Computed values

Compound; Space group; Case; lab value; Functional; Remark; Result
Sc2AuZn (111) surface; P4/mmm; -; -; r2SCAN+rVV10; -; E_surf 1.57 J m⁻²
Fe4Co (001) surface; I4/m; -; -; r2SCAN; -; E_surf 2.69 J m⁻²
Pd2B; Pnnm; (110) surface; -; PBEsol; -; E_surf 1.60 J m⁻²
YZr2Sn; Cmcm; -; -; r2SCAN; -; "mass density 6.29 g/cm3; E_compound − E_competing phases -12 meV per atom; cohesive energy per atom 5.23 eV per atom; DOS at the Fermi level 0.48 per eV per atom"
Y3InO6; R-3; -; -; HSE06; -; "electron Fermi-surface complexity factor calculated with the HSE06 hybrid functional 1; me* (HSE06, lightest direction) 0.45 m_e; HSE06 conduction-band effective mass in the heavy-mass direction 0.51 m_e; HSE06 minimum direct CB1–CB2 splitting near the CBM 1.29 eV; assured HSE06 conduction-band complexity factor 1; assured DOS mass md* for electrons from HSE06 0.46 m_e"
Ce2Sn5; Cmmm; -; -; r2SCAN+rVV10; -; "mass density 7.75 g/cm3; E_compound − E_competing phases -3 meV per atom; cohesive energy per atom 4.36 eV per atom; DOS at the Fermi level 0.62 per eV per atom"
LiZrCu4 (110) surface; F-43m; -; -; r2SCAN; -; E_surf 1.71 J m⁻²
AsS; Pbcn; -; AsS (P21/c): band gap = 2.4 eV (single crystal, photoconductivity threshold); HSE06 with spin-orbit coupling; -; computed band gap 1.20 eV
V6PdGa (111) surface; Pm-3; -; -; r2SCAN; -; electron work function 4.00 eV
TcFe4; Fmmm; -; -; r2SCAN; -; "largest atom-resolved magnetic moment 2.83 μB; volume magnetization μ0M 0.00 T; absolute spin polarisation at the Fermi level 0.00 %; energy by which FM order is favored over the best competing order -10 meV per magnetic atom"
SeOF2; P21; -; -; r2SCAN+rVV10; -; "stabilisation energy of the self-trapped hole relative to the delocalised hole 1.32 eV; self-trapped hole (STH) level above Ev 3.07 eV; activation energy for hole hopping 0.743 eV"
CaLaFeSbO6; P1; -; -; r2SCAN+U; -; total magnetic moment per atom 0.00 μB per atom
HgZn15Ge16O48; R3; (0001) surface; -; r2SCAN; -; E_surf 0.55 J m⁻²
Ir3S8; R-3; -; -; r2SCAN; -; total magnetic moment per atom 0.00 μB per atom
Bi7FeGa16S32; I4; -; -; r2SCAN; the magnetic order is undecided; total magnetic moment per atom 0.09 μB per atom
SrGa2As2; P63/mmc; -; -; HSE06; -; computed band gap 0.35 eV